DFT results

[HSE06] Th₃P₂N₂ in R3̄m: computed E_g = 1.4 eV
[r2SCAN+rVV10] C4Sb in C2/m: magnetic moment per atom = 0.0 Bohr magnetons per atom
[r2SCAN+rVV10] rock-salt MnS: formation enthalpy = -1.1 eV per atom; vs measured: formation enthalpy -214 kJ/mol, or -1.11 eV/atom (298 K, thermochemical tables)
[r2SCAN] Ba₂Y₂S₅ in P2₁/m: formation enthalpy = -2.4 eV per atom
[r2SCAN] SrSc₂SiO₆ in C2/c: magnetic moment per atom = 0.0 Bohr magnetons per atom
[r2SCAN+rVV10] ordered Sn₀.₅Ge₀.₅O₂ in Pbcn: density = 6.75 g cm⁻³, ΔE vs. competing phases = 69 meV atom⁻¹, cohesive energy = 5.01 eV per atom
[r2SCAN+rVV10] ErZrSbO₅ in Pbcn, no spin (remark: 4f levels left out): computed E_g = 3.4 eV
[r2SCAN+rVV10] Ta₂V in Cmmm: density = 13.77 g cm⁻³, cohesive energy = 7.22 eV per atom, total DOS at the Fermi energy = 0.767 per eV per atom
[revTPSS] Zr₃Si in I4̄: density = 6.19 g cm⁻³, total DOS at the Fermi energy = 1.14 per eV per atom
[r2SCAN+rVV10] Mg₄SnO₅ in I4: computed E_g = 2.9 eV
[r2SCAN] Hf₂Co₃IrIn₂ in Pn3̄m: site magnetic moment (max.) = 1.50 Bohr magnetons, μ_0M = 0.00 T, absolute spin polarisation at the Fermi level = 0.00 %, energy of the lowest non-ferromagnetic order relative to the ferromagnetic state = -83 meV per magnetic atom
[r2SCAN] Li5Fe4Co2As6 in Cmm2: cell volume per atom = 16 A^3/atom
[r2SCAN+rVV10] NaCdBi (101̄0) in P6₃mc: surface formation energy = 0.5 J m⁻²
[r2SCAN] WMo4Fe in P4/mmm: G = 118 GPa, E-modulus = 307 GPa
[r2SCAN] Ni₄N (210) in Pm3̄m: surface formation energy = 1.9 J m⁻²
[SCAN] Li9Be2As2O2Cl3 in I4/mmm: formation enthalpy = -1.5 eV per atom
[r2SCAN+rVV10] BiTe2 in P1, no spin: cell volume per atom = 37 A^3/atom
[r2SCAN] Cu₁₅O₁₂(AsO₄)₂ in P1̄: ΔE vs. competing phases = 31 meV atom⁻¹
[r2SCAN+rVV10] CdBr2Cl3 in P-1, (-111) surface: surface formation energy = 0.2 J m⁻²
[r2SCAN] Si3N4 in I-42m: magnetic moment per atom = 0.0 Bohr magnetons per atom
[r2SCAN] Ti₅Fe₂GeC₅ in P4/mmm: site magnetic moment (max.) = 2.13 Bohr magnetons, μ_0M = 0.00 T, absolute spin polarisation at the Fermi level = 0.00 %, energy of the lowest non-ferromagnetic order relative to the ferromagnetic state = -94.5 meV per magnetic atom
[r2SCAN] Ti₃Fe₃N in Fd3̄m: cell volume per atom = 12 A^3/atom
[r2SCAN] Au₂GaSi₂ in P2₁/m: formation enthalpy = -0.1 eV per atom
[r2SCAN] Rb₃Au₄In in R3m: magnetic moment per atom = 0.0 Bohr magnetons per atom
[HSE06] Sr₃BiMnFeTa₂O₁₂ in Cc: computed min. direct gap = 2.16 eV
[r2SCAN] Fe₃ReO₈ (014̄) in P1 (remark: perhaps lowered by a distortion): surface formation energy = 0.5 J m⁻²
[HSE06] BaSr₃Fe₆O₁₂Te₂ in C2/m: computed E_g = 2.4 eV
[r2SCAN] Fr₂CsScF₆ (111) in Fm3̄m: surface formation energy = 0.2 J m⁻²
[r2SCAN] W₄CrFePtCu in P2₁/m: site magnetic moment (max.) = 3.22 Bohr magnetons, μ_0M = 0.00 T, absolute spin polarisation at the Fermi level = 0.00 %, energy of the lowest non-ferromagnetic order relative to the ferromagnetic state = -156 meV per magnetic atom
[r2SCAN] GaZr₂MoN₅ in P1: magnetic moment per atom = 0.0 Bohr magnetons per atom
[PBEsol] Co₆Ni₅Zn in P4/mmm: density = 9.33 g cm⁻³, total DOS at the Fermi energy = 0.98 per eV per atom
[r2SCAN+rVV10] Al₃Si₄Sb₃ in P1: formation enthalpy = -0.1 eV per atom